{"compound": "BaSc2F8", "space_group": "C2", "method": "HSE06", "theoretical band gap [eV]": 8.9}
{"compound": "ordered Cd0.8Zn0.2Te", "space_group": "I-4", "system": "neutral vacancy on the tellurium sublattice", "method": "r²SCAN+rVV10", "change of the net moment by a vacancy [μB]": 0.00}
{"compound": "Li2ZnSiS4", "space_group": "I-4", "method": "r²SCAN", "net moment [μB per atom]": 0.0}
{"compound": "YRu2SiC", "space_group": "Cmcm", "method": "r²SCAN", "energy of formation [eV per atom]": -0.7}
{"compound": "LaZnSbO(102) surface", "space_group": "P4/nmm", "method": "r²SCAN+rVV10", "surface energy [J/m²]": 0.7}
{"compound": "UFeGa", "space_group": "Amm2", "method": "r²SCAN", "volume [Å³ per atom]": 17}
{"compound": "La2IrPd3Ge4(001) surface", "space_group": "P4mm", "method": "r²SCAN", "surface energy [J/m²]": 1.4}
{"compound": "Ba2NiReO6", "space_group": "Fm-3m", "system": "neutral vacancy on the oxygen sublattice", "method": "r²SCAN", "change of the net moment by a vacancy [μB]": 0.00}
{"compound": "Ti5O2", "space_group": "C2/c", "method": "the RPA on formation and cohesion (on r²SCAN's orbitals)", "cohesive energy by the RPA [eV per atom]": 5.63}
{"compound": "RhPt7", "space_group": "Fm-3m", "method": "r²SCAN", "largest atomic moment [μB]": 0.84, "magnetisation [T]": 0.32, "size of the spin polarisation at Fermi level [%]": 13}
{"compound": "SiTe", "space_group": "R3m", "method": "HSE06", "theoretical band gap [eV]": 0.1, "measured": "SiTe (amorphous): optical gap 1.24 eV (mobility edge to mobility edge transition, pump-probe reflectivity)"}
{"compound": "Sr7Pd4", "space_group": "C2/m", "method": "r²SCAN", "density [g/cm³]": 4.85, "energy above competing phases [meV/atom]": 54, "cohesive energy [eV/atom]": 3.08, "states at Fermi level [per eV per atom]": 0.30}
{"compound": "Tl3Mg2F7", "space_group": "I4/mmm", "method": "r²SCAN", "density [g/cm³]": 7.24, "energy above competing phases [meV/atom]": 0, "cohesive energy [eV/atom]": 4.19}
{"compound": "pyrochlore Ca2Nb2O7", "method": "r²SCAN+rVV10", "energy of formation [eV per atom]": -3.2, "measured": "Ca2Nb2O7 (P21): formation enthalpy -3346 kJ/mol (298.15 K)"}
{"compound": "Ru2SiB2", "space_group": "I4/mmm", "method": "r²SCAN", "density [g/cm³]": 8.10, "energy above competing phases [meV/atom]": -6, "cohesive energy [eV/atom]": 6.37, "states at Fermi level [per eV per atom]": 0.17}
{"compound": "Fe7Al", "space_group": "I4/mmm", "method": "r²SCAN+rVV10", "volume [Å³ per atom]": 12}